PbRu3O8 (No. 65), -1% biaxial strain in the (001) plane / PBE / distance from Ru to its farthest first-shell neighbor: 2.024 Å / strain along the (001) plane normal: 0.841 %
rutile SnO2, -0.75% biaxial strain in the (110) plane / PBEsol / conduction-band effective mass: 0.19 m0; vs measured: unstrained SnO2 (P42/mnm): electron mass = 0.3 m_e (density-of-states)
Cd2Hg2S3Se (No. 160) / Stillinger-Weber (force field) / stiffness matrix element C44: 27.08 GPa / Poisson's ratio from the Hill-averaged bulk and shear moduli: 0.292 / isotropic aggregate VP: 3.965 km/s / transverse wave speed cT in a polycrystalline solid: 2.150 km/s / Debye temperature from elastic constants: 242.1 K
KCrO2 (No. 12) / SevenNet-0 (machine-learned potential) / average volume per atom: 12.7 A^3/atom; vs measured: KCrO2 (R-3m): volume = 11.97 Å³/atom (diffraction)
Sn5Ge3O8 (No. 8), at 1 GPa / rev-vdW-DF2 / calculated minimum vertical band gap: 1.767 eV
FeGe2 (No. 69), +1.5% shear strain between [100] and [001] / PBE / calculated bandgap energy: 0.00 eV; vs measured: unstrained FeGe2 (I4/mcm): band gap = 0 eV (metallic, no gap)
FeCoNi2 (No. 25) / MEAM (force field) / Voigt–Reuss–Hill shear modulus: 88.90 GPa / E_VRH: 231.8 GPa
W3MoSe8 (Pmm2), +3.6% uniaxial strain along [010] / HSE06@PBE / calculated bandgap energy: 1.43 eV